{"compound": "K2VBr6", "space_group": "C2/m", "system": "(001) surface, 17.8 Å film", "method": "r2SCAN+D3(BJ)-ATM", "highest spin magnetic moment among all atomic sites [Bohr magnetons]": 1.084}
{"compound": "Ca3SbBr3", "space_group": "Pm-3m", "system": "neutral Sb_Br defect, supercell of 28 atoms", "method": "DFT-r2SCAN", "remark": "doubtful", "highest spin magnetic moment among all atomic sites [Bohr magnetons]": 0.876}
{"compound": "Y2HoCs3Se6", "space_group": "C2/m", "method": "DFT-PBEsol", "remark": "doubtful: the cells may be in different spin or electronic states, so their differences needn't come from the stated change", "highest spin magnetic moment among all atomic sites [Bohr magnetons]": 3.752, "formation energy referenced to the R-3m phases of HoCsSe2 and YCsSe2 [meV per atom]": -6.386}
{"compound": "gadolinium scandate", "space_group": "P21/m", "system": "(010) slab, 7.7 Å thick", "method": "HSE12s", "highest spin magnetic moment among all atomic sites [Bohr magnetons]": 6.943}
{"compound": "SrNiF4", "system": "(010)-oriented film, film thickness ~7 Å, plane indexed on the ordered lattice, Br replacing the outermost F atoms", "method": "DFT-PBEsol", "highest spin magnetic moment among all atomic sites [Bohr magnetons]": 1.590}
{"compound": "Mg2IrInO6", "space_group": "R3", "method": "DFT-PBEsol", "remark": "not the ground state", "highest spin magnetic moment among all atomic sites [Bohr magnetons]": 0.925}
{"compound": "Ca2CrNbO6", "space_group": "P21/c", "system": "(010) slab, 5.5 Å thick", "method": "HSE12", "remark": "not the ground state", "highest spin magnetic moment among all atomic sites [Bohr magnetons]": 2.418}
{"compound": "LTO La2NiO4", "method": "vdW-DF2", "remark": "doubtful: the moment doesn't fit the electron count, so bands are partly filled on this k-mesh", "highest spin magnetic moment among all atomic sites [Bohr magnetons]": 1.151, "measured": "ordered moment 1.7 μB (for Ni, roughly, by neutron diffraction)"}